Simulation summary

DFT (PBEsol) predicts that tin zirconium selenide (SnZrSe₃) in No. 160 has a volumetric mass density of 5.064 g/cm³, a ⟨d_NN⟩ of 2.651 Å, a unit-cell edge length a of 7.312 Å, a unit cell dimension c of 9.493 Å and an average nearest-neighbor distance at the 3-coordinate Se site of 2.681 Å.

DFT (PBE) gives ZrPtS2Te2 in Cm a volume of 25.8 Å³ per atom.

BLYP gives lead hafnium titanium oxide (Pb₃HfTi₂O₉) in No. 65 an enthalpy of formation of -2.54 eV atom⁻¹.

DFT (PBE) predicts that Sc4Ni7Ga6 in Im-3m has a volume of 14.7 Å³ per atom.

DFT (PBEsol) predicts that ordered NiSi₀.₂₅Ge₀.₇₅ in No. 31 (+3% uniaxial strain along [001]) has a DOS near E_F (about ±0.4 eV) of 0.309 states/eV per atom.

DFT (PBEsol) predicts that a two-dimensional structure of CoTiO₂Br₂ (+1% uniaxial strain in its plane, at right angles to a shortest lattice vector) has a unit-cell edge length a of 3.391 Å, a b-axis length of 3.804 Å, a ⟨d_NN⟩ of 2.135 Å, a vertical distance between the top and bottom atoms of 5.379 Å, a shortest bond length from Br to its first coordination sphere of 2.379 Å and a largest Br–ligand distance in the first coordination shell of 2.597 Å.

DFT (PBE) predicts that Cd₄SnSiO₈ in No. 10 has a volumetric mass density of 6.953 g/cm³, a ⟨d_NN⟩ of 2.061 Å, a unit-cell edge length a of 5.606 Å, a b-axis length of 3.114 Å, a unit cell dimension c of 9.919 Å and a β (conventional cell) of 92.22 °.

Experiment gives LiF (Fm-3m) a band gap of 14.2 eV (single crystal, direct). GW (G₀W₀@PBEsol) predicts that LiF in Fm-3m has a theoretical minimum direct band gap of 13.74 eV.

In the lab, Ru (P63/mmc) at ambient pressure shows a volume of 13.55 Å³/atom (diffraction). GFN1-xTB (tight binding) gives hcp Ru (at 2 GPa) a volume of 13.9 Å³ per atom.

GFN1-xTB (tight binding) predicts that AlB₅N₆ in No. 38 (at 1.5 GPa) has a volume of 9.8 Å³ per atom.

DFT (PBEsol) gives Ruddlesden-Popper Ba₂SnO₄ (+3% biaxial strain in the (001) plane) a relative change in the (001) interplanar spacing of -1.956 %.

In the lab, CuGaO2 (R-3m) shows a volume of 11.32 Å³/atom (diffraction). DFT (PBE) predicts that 2H-CuGaO2 in P63/mmc has a volume of 11.4 Å³ per atom.

DFT (PBEsol) gives RhCu in Pm-3m a DOS near E_F (about ±0.2 eV) of 1.422 states/eV per atom, an average band velocity magnitude at E_F of 3.128 10⁵ m/s, a spin polarisation near the Fermi level of -18.78 %, a Hill-averaged shear modulus G_H of 49.21 GPa, a VRH Young's modulus of 137.2 GPa and an elastic stiffness constant C11 of 221.9 GPa.

rev-vdW-DF2 predicts that ScBN₂ in No. 38 has a DOS near E_F (about ±0.4 eV) of 0.102 states/eV per atom.

DFT (PBEsol) gives ordered MgS₀.₅Te₀.₅ in No. 156 (+2% biaxial strain in the (0001) plane) a volume of 27.9 Å³ per atom.

r2SCAN meta-GGA gives scandium indium nitride (Sc₂InN₃) in No. 164 (on the lattice of Sc2GaN3) a frequency of the lowest Γ-point optical mode (negative values denote imaginary frequencies) of 156.5 cm⁻¹, a relative permittivity ε_r (electronic contribution, averaged over directions) of 8.152, a polarization-averaged long-wavelength refractive index of 2.855 and an optical anisotropy Δn (n_e − n_o) of -0.080.